Calculated properties

Calculations on cubic SrCa$_{3}$F$_{8}$ (strontium calcium fluoride) (space group Pm$\bar{3}$m) with PET-OMAD-S (machine-learned potential) yield a bulk elastic modulus of 83 GPa. With MACE-MPA-0 (machine-learned potential), we obtain for TaAlRu2 (space group P4/mmm) a bulk elastic modulus of 268 GPa. Calculations on rhombohedral CaCSe$_{3}$ (space group R$\bar{3}$c) with DFT (PBEsol) yield a bulk elastic modulus of 33 GPa. With DFT (PBEsol), we obtain for tetragonal CuGeP$_{2}$ (space group I$\bar{4}$2d) a bulk elastic modulus of 93 GPa. With PET-OMAD-S (machine-learned potential), we obtain for Rb (space group Im-3m) (at 4 GPa) a bulk elastic modulus of 14 GPa. When Rb (Im-3m) at ambient pressure is measured, the bulk modulus is 3.06 GPa. Calculations on marcasite iron ditelluride (space group Pnnm) with PET-OMAD-S (machine-learned potential) yield a bulk elastic modulus of 103 GPa. With DFT (PBEsol), we obtain for Nb2CAs MAX phase (space group P63/mmc) a bulk elastic modulus of 223 GPa. As measured, it has a bulk modulus of 224 GPa (MAX phase). With PET-OMAD-S (machine-learned potential), we obtain for AlB2-type magnesium diboride (space group P6/mmm) a bulk elastic modulus of 153 GPa. Measurements on it find a bulk modulus of 151 GPa (X-ray powder diffraction in diamond anvil cell). Calculations on tetragonal perovskite lead(II) titanate (biaxial ε$_{∥}$ = +1%, (001) plane) with DFT (PBEsol) yield a bulk elastic modulus of 87 GPa. Measurements on unstrained PbTiO3 (P4mm) find a bulk modulus of 81.56 GPa. With PET-OMAD-S (machine-learned potential), we obtain for ZrNi2Si2 (space group Fmmm) a bulk elastic modulus of 168 GPa. With DFT (PBEsol), we obtain for tetragonal ScB$_{2}$C$_{2}$ (space group P4/mbm) a bulk elastic modulus of 195 GPa. With DFT (PBEsol), we obtain for cubic Zr-Sc-Ru compound Zr$_{3}$ScRu$_{4}$ (space group Im$\bar{3}$m) a bulk elastic modulus of 191 GPa. Calculations on tetragonal Cd$_{2}$HgSSe$_{2}$ (space group I$\bar{4}$m2) with PET-OMat-S (machine-learned potential) yield a bulk elastic modulus of 45 GPa. With PET-OMAD-S (machine-learned potential), we obtain for cubic K$_{4}$Cl$_{3}$F (space group Pm$\bar{3}$m) a bulk elastic modulus of 20 GPa. With MACE-MPA-0 (machine-learned potential), we obtain for tetragonal TaNbC$_{2}$ (tantalum niobium carbide) (space group P4/mmm) ((1,1) superlattice) a bulk elastic modulus of 362 GPa. With DFT (PBE), we obtain for zinc-blende BP (space group F-43m) (at 10 GPa) a bulk elastic modulus of 199 GPa. When BP (cubic, F-43m) at ambient pressure is measured, the bulk modulus is 165 GPa. With DFT (PBE), we obtain for rock-salt caesium fluoride (space group Fm$\bar{3}$m) a bulk elastic modulus of 21 GPa. Experiment gives it a bulk modulus of 23.5 GPa (NaCl structure, 298 K, adiabatic). Calculations on loellingite iron diarsenide with PET-OMAD-S (machine-learned potential) yield a bulk elastic modulus of 142 GPa. Calculations on metallic silver with BLYP yield a bulk elastic modulus of 68 GPa. When it is measured, the bulk modulus is 100.7 GPa (298 K, isothermal). With PET-MAD-S 1.6 (machine-learned potential), we obtain for hexagonal TaW$_{2}$CN$_{2}$ (space group P$\bar{6}$m2) a bulk elastic modulus of 291 GPa. Calculations on orthorhombic In$_{2}$GaN$_{3}$ (indium gallium nitride) (space group Immm) with DFT (PBEsol) yield a bulk elastic modulus of 189 GPa. Calculations on trigonal Au-Ag-In compound Au$_{2}$AgIn (space group P3m1) with DFT (PBEsol) yield a bulk elastic modulus of 114 GPa. Calculations on B2 YMg (space group Pm$\bar{3}$m) with r2SCAN meta-GGA yield a bulk elastic modulus of 44 GPa. In experiments on YMg (Pm-3m), the bulk modulus is 42 GPa (Voigt average from measured stiffnesses). Calculations on TaMoN2 (space group P-6m2) with PET-OMat-S (machine-learned potential) yield a bulk elastic modulus of 354 GPa.